Computed values

compound  symmetry  system  theory  remark  result  observed
Na2O  No. 224  -  PBEsol  -  effective mass of electrons 0.23 m_e  -
RuPtCu2Al8  No. 21  -  r2SCAN  -  formation enthalpy -0.39 eV per atom  -
Mn2PtNi5  No. 123  -  PBEsol  -  formation enthalpy -0.14 eV per atom  -
β-NaS  P63/mmc  +1% biaxial strain in the (0001) plane, other dimensions held  PBEsol  -  total energy per atom referenced to zero strain 0.564 meV per atom; mean biaxial stress (tension positive) 0.769 GPa  -
In2PSb  No. 156  +1.5% strain along the [0001] axis, no transverse cell relaxation  B3LYP  doubtful: the k-mesh, or the interpolation on it, may be too coarse  computed band gap Eg 0.53 eV  -
Ru4GeV  No. 174  -  PBE  -  density of electronic states g(E) within roughly 0.4 eV on either side of the Fermi level 0.820 states/eV per atom  -
B3 HfN  -  -  PBEsol  -  a-axis length 4.860 Å; crystal density 11.14 g/cm3; nearest-neighbor distance averaged over all atoms 2.105 Å  HfN (NaCl type, Fm-3m): density 13.8 g/cm³ (X-ray density)
VMo2GeSi5  Cm  -  revTPSS  doubtful: it includes the strain energy of another functional's geometry  formation enthalpy -0.57 eV per atom  -
Pt4Zn3Ga3  No. 10  biaxial ε∥ = +0.8%, (001) plane  PBE  -  computed band gap Eg 0.00 eV  -
δ1-MoN  -  [1-100] axis strained uniaxially by -2%  LDA  -  density of electronic states g(E) within roughly 0.2 eV on either side of the Fermi level 0.518 states/eV per atom; average electron speed at the Fermi level 6.578 10⁵ m/s; total energy per atom referenced to zero strain 7.318 meV per atom; uniaxial stress σ (positive in tension) -12.09 GPa  -
HfSSe  No. 156  biaxial ε∥ = -0.5%, (0001) plane  PBE0@PBE  -  computed band gap Eg 1.91 eV  -
TiNbC2  No. 186  -  PET-OMat-S (machine-learned potential)  -  formation enthalpy -0.25 eV per atom  -
Mn2SSe  No. 12  -  PBEsol  doubtful: the gap is so narrow that the bands may be inverted  effective mass of electrons 0.79 m_e  -
SrInAs  No. 156  -  PBEsol  -  a-axis length 4.286 Å; lattice parameter c 5.488 Å; crystal density 5.274 g/cm3; nearest-neighbor distance averaged over all atoms 2.875 Å  -
Ag2AlGaSe4  Ama2  -  PBE  -  crystal density 5.043 g/cm3; nearest-neighbor distance averaged over all atoms 2.457 Å; a-axis length 8.398 Å; unit-cell parameter b 8.497 Å; lattice parameter c 11.60 Å  -
BiSeBr  Pnma  -  r2SCAN+D4  -  effective mass of electrons 0.33 m_e  -
ZrSi2O6  No. 21  under 4 GPa pressure  r2SCAN  -  mean atomic volume 16.4 Å^3/atom  -
SiS2  No. 72  under 8 GPa pressure  PBEsol+D3  -  mean atomic volume 18.2 Å^3/atom  SiS2 (I-42d) at ambient pressure: volume 21.34 Å³/atom (diffraction)
ThPb3  No. 221  -  AM05+SOC  doubtful  density of electronic states g(E) within roughly 0.2 eV on either side of the Fermi level 0.867 states/eV per atom; average electron speed at the Fermi level 3.837 10⁵ m/s  -
TiNb2TaO8  No. 6  -  SevenNet-0 (machine-learned potential)  -  formation enthalpy -2.67 eV per atom  -
Ge3Si  No. 187  [0001] axis strained uniaxially by -1.5%  LDA  without LO-TO splitting  ω_max(Γ) 406 cm^-1  -
In3PAsSb  No. 8  -  SevenNet-0 (machine-learned potential)  -  mean atomic volume 30.6 Å^3/atom  -
Ba2Ag2CTe  No. 187  -  PET-OMat-S (machine-learned potential)  -  mean atomic volume 28.3 Å^3/atom  -
LiCu2SbI6  No. 83  -  PBE+D3(BJ)  without LO-TO splitting  ω_max(Γ) 293 cm^-1  -
Mg2ZnO3  No. 164  +3% strain along the [0001] axis, no transverse cell relaxation  PBE  -  εs 18.3  -
Ta4FeTe4Se4  No. 216  -  r2SCAN  not the ground state  net magnetization 0.32 Bohr magnetons per atom  -
Re2Se3S  -  freestanding sheet  revPBE  -  density of electronic states g(E) within roughly 0.2 eV on either side of the Fermi level 0.264 states/eV per atom  -
baddeleyite (ZrO2)  -  biaxial ε∥ = +1.5%, (001) plane  r2SCAN  -  computed band gap Eg 4.06 eV  unstrained ZrO2 (P21/c): band gap 5.5 eV
YPdScO4  I4mm  -  MACE-MPA-0 (machine-learned potential)  -  lowest Γ-point phonon frequency excluding acoustic modes (imaginary reported as negative) -40.31 cm^-1  -
rutile GeO2  No. 136  biaxial ε∥ = +2%, (001) plane  PBEsol  -  mean atomic volume 9.8 Å^3/atom  unstrained GeO2 (P42/mnm): volume 9.22 Å³/atom (diffraction)
WReSSe3  P3m1  -  PBE+D3(BJ)  -  computed band gap Eg 0.00 eV  -
Ag3Sb  P-6m2  +2% biaxial strain in the (0001) plane  AM05  -  total energy per atom referenced to zero strain 5.061 meV per atom; mean biaxial stress (tension positive) 2.110 GPa  -